Calculated properties

1. Ag2ZnTiO4 in P-3m1: MACE-MPA-0 (machine-learned potential) bulk modulus 111 GPa
2. SrZrPd4Si4 in P4mm, No. 99: SevenNet-l3i5 (machine-learned potential) volume 18 Å³ per atom
3. CuS2 in Pnnm, No. 58, uniaxial [100] strain of +0.5%: PBE longest distance from S to its first shell of neighbours 2.035 Å, mean transverse strain -0.188 %
4. ZrSiO4 in P321: r²SCAN volume 20 Å³ per atom [experimental value: ZrSiO4 (I41/amd): volume = 10.99 Å³/atom (diffraction)]
5. CrCoSeTe in P3m1: LDA (remark: doubtful: it includes the strain energy of another functional's geometry) energy of formation 0.0 eV per atom
6. tetragonal gamma-LiAlO2, ε_biax = -0.5% in the (001) plane: rigid-ion Morse (force field) volume 10 Å³ per atom [experimental value: unstrained LiAlO2 (P41212): volume = 10.52 Å³/atom (diffraction)]
7. α-CsPbI3 in Pm-3m: PBE+D3(BJ) computed smallest direct gap 1.066 eV
8. InAl2 in Cmcm, No. 63: WC density of states within about 0.2 eV of the Fermi level 0.421 states/eV per atom
9. HfSiC2 in P-4m2, No. 115: r²SCAN computed band gap 0.0 eV
10. GeSi2 in Imma: Tersoff (force field) volume 21 Å³ per atom
11. Cd4S3Se in Pmm2, No. 25, ε_biax = +0.8% in the (001) plane: PBE (remark: without LO-TO splitting) top optical phonon 270 cm⁻¹
12. Na2Sn2O5 in P4/mmm: SevenNet-l3i5 (machine-learned potential) lowest optical phonon at the zone centre (negative if imaginary) 16.95 cm⁻¹
13. WMoS2Se2 in P3m1, No. 156, +1.5% biaxial (0001) strain at constant perpendicular cell length: optB86b-vdW hole mass (harmonic mean over directions) 0.740 m_e
14. Na2TaNbO6 in R3, No. 146: r²SCAN computed band gap 3.1 eV
15. ScAlAs2 in P3m1: PBE lowest optical phonon at the zone centre (negative if imaginary) 51.28 cm⁻¹, mean electronic relative permittivity 9.733, long-wavelength refractive index (mean over directions) 3.120
16. W in Im-3m: LDA (VWN)+SOC density of states within about 0.2 eV of the Fermi level 0.452 states/eV per atom, mean Fermi velocity 7.945 10⁵ m/s
17. BSbO4 in I-4: WC mean electron mass 0.59 electron masses
18. TaP in P63/mmc, No. 194: PBEsol energy of formation -1.0 eV per atom
19. Li4GeO4 in P-1, No. 2: PBE computed band gap 4.1 eV
20. BeZn4Se5 in I-4m2, No. 119: PBE energy of formation -0.7 eV per atom
21. MgCdZn2S4 in P3m1, No. 156, uniaxial [0001] strain of -2%: PBEsol computed smallest direct gap 1.525 eV
22. YSc2GaN4 in P1, No. 1: PET-OMat-S (machine-learned potential) shear modulus (Hill average) 98.61 GPa, Young's modulus (Hill average) 240.0 GPa, Poisson's ratio (Hill average) 0.217, longitudinal speed of sound in a polycrystal 7.279 km/s, transverse speed of sound in a polycrystal 4.376 km/s, elastic Debye temperature 624.6 K
23. SnGeTe2 in P4/mmm, No. 123, ε_biax = +1% in the (100) plane: PBEsol lattice constant c 6.184 Å, density 6.405 g/cm³, mean distance to the nearest neighbour 3.060 Å, shortest distance from Sn to its first shell of neighbours 3.060 Å, longest distance from Sn to its first shell of neighbours 3.092 Å, strain normal to the (100) plane -0.556 %
24. Li2NbSbSe6 in R-3: PBE lowest optical phonon at the zone centre (negative if imaginary) -67.75 cm⁻¹
25. Ag2InScF6 in Fm-3m: vdW-DF-C09 hole mass (harmonic mean over directions) 0.836 m_e
26. PtWSe2Te2 in Pm, No. 6: r2SCAN+rVV10 mean distance from the W site to its 6 nearest neighbours 2.659 Å
27. ZnO in F-43m: SCAN volume 12 Å³ per atom [experimental value: ZnO (P63mc): volume = 11.90 Å³/atom (293 K, diffraction)]
28. Y3Sc2InN6 in P3m1: PET-OMAD-S (machine-learned potential) elastic constant C44 103.6 GPa
29. LiHS in Ama2, No. 40: PBE energy relative to the Pcca structure 0.000 meV/atom
30. AgSn in Pm-3m: r2SCAN+D3(BJ) (remark: doubtful: it includes the strain energy of another functional's geometry) energy relative to the P3m1 structure 21.78 meV/atom
31. ScAlB2N4 in Pm: PBE lowest optical phonon at the zone centre (negative if imaginary) 84.36 cm⁻¹, mean electronic relative permittivity 6.062, long-wavelength refractive index (mean over directions) 2.462
32. Y2Ge2O5 in P-3m1, No. 164: rev-vdW-DF2 computed smallest direct gap 0.924 eV